First-principles data

HISS predicts that a neutral S vacancy (site 8 of 9) in a sheet of W2Mo3S9Se (30-atom cell) (remark: doubtful) has an ionization potential of 6.10 eV.
DFT-HSE06 predicts that InGa2B2P5(11-20) surface [R3m] (thickness t = 7.3 Å) has an electron affinity of 4.19 eV.
DFT (LDA) predicts that Pb6STe4Se [Cm] (remark: doubtful: it includes the strain energy of another functional's geometry) has an energy of mixing from Pb6STe5 and Pb6SSe5 in the C2/m structure of 5.080 meV/atom.
DFT (LDA) predicts that Se_Cl (site 1 of 2) in Cs2NbOCl5 [I4mm] (on 1 of 20 sublattice sites) (remark: doubtful: it includes the strain energy of another functional's geometry) has a substitution energy of 3.67 eV.
HISS gives NbPdSi(110) surface [Pnma] (thickness t = 6.5 Å) a density of states within about 0.2 eV of the Fermi level of 0.465 states/eV per atom.
DFT-PBEsol predicts that BaCuCrAs2 [I-4m2] has a volume of 20.8 Å³/atom.
r2SCAN+SOC predicts that Ag2CuInSe4(100) surface [I-42m] (thickness t = 3.6 Å) (remark: doubtful: it includes the strain energy of another functional's geometry) has a surface energy of 0.21 J/m2.
PBEsol+DMFT predicts that the (010) surface of HfW2RuO8 [Cmm2] (10.3 Å film) has a largest lasting moment of a d shell in the paramagnet of 0.125 μB and a largest instantaneous moment of a d shell of 1.277 μB.
DFT (LDA) gives Cu3Sn(111) surface [Pm-3m] (thickness t = 6.6 Å) a calculated band gap of 0.00 eV. In the lab, bulk Cu3Sn (Cmcm) shows a band gap of 0 eV (metallic, no gap).
DFT-r2SCAN predicts that ordered Si0.5Sn0.5(010) surface [Pnnm] (12.7 Å thick hydrogen-passivated film) has an electron affinity of 3.48 eV.
SOGGA predicts that ScRu4Sn3 [I4/mmm] has a density of states within about 0.2 eV of the Fermi level of 0.211 states/eV per atom.
DFT-r2SCAN gives Mg5Hf3(110) surface [P4/mmm] (thickness t = 8.8 Å) a mean distance to the nearest neighbour of 3.072 Å, a distance between the film's outermost nuclei of 6.752 Å and a shortest distance between two atoms of 2.969 Å.